{"compound": "monoclinic Al2VBr8", "space_group": "C2/c, monoclinic", "method": "HSE", "calculated band gap [eV]": 4.30}
{"compound": "rhombohedral perovskite LaGaO3", "measured": "LaGaO3 (Pnma): band gap 4.4 eV", "method": "GW (G₀W₀@r2SCAN)", "calculated band gap [eV]": 5.91}
{"compound": "monoclinic Pd2PtTe4", "space_group": "C2/m, monoclinic", "method": "HSE", "calculated band gap [eV]": 0.00}
{"compound": "beta-TeI", "measured": "band gap 0.78 eV (β, single crystal, thermal gap from conductivity, electrical conductivity vs temperature)", "method": "r2SCAN+rVV10", "calculated band gap [eV]": 0.91}
{"compound": "cubic MgZrRhIn", "space_group": "F-43m, cubic", "method": "HSE", "calculated band gap [eV]": 0.72}
{"compound": "monoclinic Rb2U3WO12", "space_group": "C2/m, monoclinic", "method": "HSE", "calculated band gap [eV]": 2.91}
{"compound": "trigonal Ag7Au2", "space_group": "P-31m, trigonal", "method": "r²SCAN", "calculated band gap [eV]": 0.00}
{"compound": "orthorhombic BiInSe3", "space_group": "Cmc21, orthorhombic", "measured": "BiInSe3 (alloy, R-3m): band gap 0.85 eV (film, optical)", "method": "GW (G₀W₀@r2SCAN)", "calculated band gap [eV]": 1.56}
{"compound": "cubic MgRhPdZn", "space_group": "F-43m, cubic", "method": "r²SCAN", "calculated band gap [eV]": 0.00}
{"compound": "orthorhombic ZnNiSnO4", "space_group": "Imma, orthorhombic", "method": "HSE", "calculated band gap [eV]": 2.61}
{"compound": "trigonal NaSrScCl6", "space_group": "P-31c, trigonal", "method": "HSE", "calculated band gap [eV]": 5.43}
{"compound": "monoclinic Rb2Ag2ThS4", "space_group": "C2/m, monoclinic", "method": "HSE", "calculated band gap [eV]": 2.36}